| Compound | Symmetry | System | Functional | Work function [eV] | lab value |
|---|---|---|---|---|---|
| CrPt2(001) slab | I4/mmm, tetragonal | - | RPBE | 4.83 | - |
| TlZrTe2(10-12) slab | P-3m1, trigonal | - | r2SCAN+rVV10 | 3.90 | - |
| TiPtSi(112) slab | Pnma, orthorhombic | - | r2SCAN+rVV10 | 4.70 | - |
| La2Zn5Al(010) slab | Cmcm, orthorhombic | - | r2SCAN+rVV10 | 2.98 | - |
| rock-salt TiC | Fm-3m | (100) surface | LDA | 4.88 | work function = 4.1 eV (rocksalt, (100) face) |
| 3C-SrIrO3(121) slab | - | - | r2SCAN | 4.81 | SrIrO3 (orthorhombic perovskite, Pnma): work function = 5.3 eV (film, XPS secondary electron cut-off) |
| PaZrCo(112) slab | P4/mbm, tetragonal | spin polarization neglected | r2SCAN | 3.48 | - |
| Ir11Zn6B5(010) slab | Pmm2, orthorhombic | - | r2SCAN | 4.13 | - |
| Cs4Au(100) slab | Cmmm, orthorhombic | - | r2SCAN+rVV10 | 1.99 | - |
| Y4GaTe3(201) slab | Cmmm, orthorhombic | - | r2SCAN | 3.34 | - |
| Y3NiPt(101) slab | P21/m, monoclinic | spin polarization neglected | r2SCAN | 2.68 | - |
| Y3Pd2(10-11) slab | R-3, rhombohedral | - | r2SCAN | 3.19 | - |